{"compound": "Al4SnO8", "space_group": "C2/m", "system": "+0.75% equibiaxial strain in (001)", "method": "rigid-ion Morse (force field)", "atomic volume [A^3/atom]": 10.3}
{"compound": "tetragonal tungsten disilicide", "system": "-2.25% equibiaxial strain in (100)", "expt.": "unstrained WSi2 (I4/mmm): volume = 13.48 Å³/atom (diffraction)", "method": "r²SCAN", "atomic volume [A^3/atom]": 13.0}
{"compound": "TiGe2O6", "space_group": "C2", "method": "GGA-PBE", "atomic volume [A^3/atom]": 16.2}
{"compound": "orthorhombic La2TiO5", "system": "-1% equibiaxial strain in (010)", "expt.": "unstrained La2TiO5 (Pnma): volume = 15.47 Å³/atom (diffraction)", "method": "GGA-PBEsol", "atomic volume [A^3/atom]": 14.9}
{"compound": "Sc2Ge2S5", "space_group": "P-3m1", "method": "LDA", "atomic volume [A^3/atom]": 19.4}
{"compound": "CdZnAsI", "space_group": "R3m", "system": "-1% equibiaxial strain in (0001)", "method": "GGA-PBEsol", "atomic volume [A^3/atom]": 29.9}
{"compound": "Mg3Cu2O4Cl2", "space_group": "I4/mmm", "system": "P = 3 GPa", "method": "LDA", "atomic volume [A^3/atom]": 11.6}
{"compound": "vacancy-ordered double perovskite cesium tin(IV) chloride", "space_group": "Fm-3m", "system": "-2% equibiaxial strain in (001)", "expt.": "unstrained Cs2SnCl6 (Fm-3m): volume = 30.77 Å³/atom (diffraction)", "method": "GGA-PBEsol", "atomic volume [A^3/atom]": 30.1}
{"compound": "AlB2-type hafnium diboride", "space_group": "P6/mmm", "expt.": "volume = 9.90 Å³/atom (diffraction)", "method": "PET-OMat-S (machine-learned potential)", "atomic volume [A^3/atom]": 10.0}
{"compound": "CoVO4", "space_group": "Cmmm", "method": "GGA-PBEsol", "atomic volume [A^3/atom]": 9.0}
{"compound": "Cu2In2SSe3", "space_group": "C2", "system": "+1.5% equibiaxial strain in (100)", "method": "PET-MAD-S 1.6 (machine-learned potential)", "atomic volume [A^3/atom]": 23.9}
{"compound": "cubic CsPbBr3", "space_group": "Pm-3m", "system": "+0.8% uniaxial strain along [111]", "expt.": "unstrained CsPbBr3 (Pm-3m): volume = 40.45 Å³/atom (diffraction)", "method": "PW91", "atomic volume [A^3/atom]": 43.3}
{"compound": "trigonal selenium", "space_group": "P3221", "system": "[11-20] axis strained uniaxially by -1.6%", "expt.": "unstrained Se (P3121): volume = 27.26 Å³/atom (diffraction)", "method": "PBE+D4", "atomic volume [A^3/atom]": 24.1}
{"compound": "Co3Pb2S2", "space_group": "R-3m", "method": "SevenNet-l3i5 (machine-learned potential)", "atomic volume [A^3/atom]": 17.2}
{"compound": "Al2B2N3Sb", "space_group": "Amm2", "system": "P = 8 GPa", "method": "PET-OMAD-S (machine-learned potential)", "atomic volume [A^3/atom]": 12.6}
{"compound": "TiMo3N4", "space_group": "P2/m", "system": "+1.6% biaxial strain in the (001) plane", "method": "r²SCAN", "atomic volume [A^3/atom]": 10.1}
{"compound": "Al2PAs", "space_group": "R3m", "method": "GGA-PBEsol", "atomic volume [A^3/atom]": 21.7}
{"compound": "WRuN2", "space_group": "P3m1", "system": "P = 10 GPa", "method": "r²SCAN", "atomic volume [A^3/atom]": 9.9}
{"compound": "TiIn", "space_group": "P4/mmm", "method": "WC", "atomic volume [A^3/atom]": 18.4}
{"compound": "TiNiGe", "space_group": "Pnma", "method": "MACE-MPA-0 (machine-learned potential)", "atomic volume [A^3/atom]": 14.1}
{"compound": "CeMg", "space_group": "Pm-3m", "expt.": "volume = 29.61 Å³/atom (diffraction)", "method": "PW91", "atomic volume [A^3/atom]": 27.8}
{"compound": "K2Ni2Sn2O7", "space_group": "P-31m", "method": "PBE+U", "atomic volume [A^3/atom]": 14.0}
{"compound": "CdHg5Te6", "space_group": "C2", "system": "+3% biaxial strain in the (001) plane", "method": "LDA", "atomic volume [A^3/atom]": 30.2}
{"compound": "AgIn", "space_group": "Imma", "method": "GGA-PBEsol", "atomic volume [A^3/atom]": 20.3}
{"compound": "RbHgH3", "space_group": "Pm-3m", "method": "r²SCAN", "atomic volume [A^3/atom]": 14.4}
{"compound": "InHF2", "space_group": "P4/mmm", "method": "GGA-PBE", "atomic volume [A^3/atom]": 16.9}
{"compound": "MgSiP2", "space_group": "P3m1", "expt.": "MgSiP2 (I-42d): volume = 20.65 Å³/atom (diffraction)", "method": "PET-OMat-S (machine-learned potential)", "atomic volume [A^3/atom]": 21.6}
{"compound": "Mg2Ni3Ga", "space_group": "R-3m", "system": "[1-100] axis strained uniaxially by +1.5%", "method": "SevenNet-l3i5 (machine-learned potential)", "atomic volume [A^3/atom]": 14.0}
{"compound": "NiFe", "space_group": "Pmmn", "system": "-1% equibiaxial strain in (001)", "expt.": "unstrained NiFe (P4/mmm): volume = 11.49 Å³/atom (diffraction)", "method": "PET-OMat-S (machine-learned potential)", "atomic volume [A^3/atom]": 11.1}
{"compound": "YAl3B2N6", "space_group": "P3m1", "method": "GGA-PBE", "atomic volume [A^3/atom]": 10.1}
{"compound": "PdPtSe2", "space_group": "C2/m", "method": "LDA", "atomic volume [A^3/atom]": 18.7}
{"compound": "Ti2HfMoC4", "space_group": "P2/m", "method": "GGA-PBE", "atomic volume [A^3/atom]": 10.8}